Calculated properties

Calculations on In2AlSe2P2 (C2/m) with HSE03 yield an atomic volume of 22.2 Å³/atom. With GGA-PBEsol, we obtain for Ga4BiSb3 (P-43m) an atomic volume of 29.3 Å³/atom. With PET-MAD-S 1.6 (machine-learned potential), we obtain for Tl4AgBr3I2 (C2/m) an atomic volume of 37.0 Å³/atom. With GGA-PBEsol, we obtain for Re3Nb2 (C2/m) an atomic volume of 15.6 Å³/atom. Calculations on LuCu4In (F-43m) with DFT-LDA yield an atomic volume of 14.2 Å³/atom. Calculations on CdSiN2 (I-42d) (at 15 GPa) with GGA-PBEsol yield an atomic volume of 11.0 Å³/atom. With r²SCAN, we obtain for CdMgGe2P3As (P1) an atomic volume of 22.9 Å³/atom. Calculations on Zn3Cd2O5 (R3m) with DFT-LDA yield an atomic volume of 13.1 Å³/atom. With GGA-PBEsol, we obtain for Cu2RhIr (P4mm) an atomic volume of 12.7 Å³/atom. Calculations on CrP2 (chromium diphosphide) (P63/mmc) with SOGGA11 yield an atomic volume of 14.7 Å³/atom. With GGA-PBEsol, we obtain for W2B (I4/mcm) (+1.5% uniaxial strain along [100]) an atomic volume of 12.2 Å³/atom. Measurements on unstrained W2B (I4/mcm) find a volume of 12.26 Å³/atom (diffraction). Calculations on In4TlCl2Br3 (C2/m) with r²SCAN+rVV10 yield an atomic volume of 33.7 Å³/atom. With GGA-PBEsol, we obtain for Ti2TaCu (P4/mmm) an atomic volume of 15.5 Å³/atom. Calculations on CuPd2Cd (Fm-3m) with AM05 yield an atomic volume of 14.8 Å³/atom. Calculations on delafossite PdRhO2 with HSE yield an atomic volume of 11.9 Å³/atom. Calculations on AuKRbAs (Amm2) with OFR2 yield an atomic volume of 30.2 Å³/atom.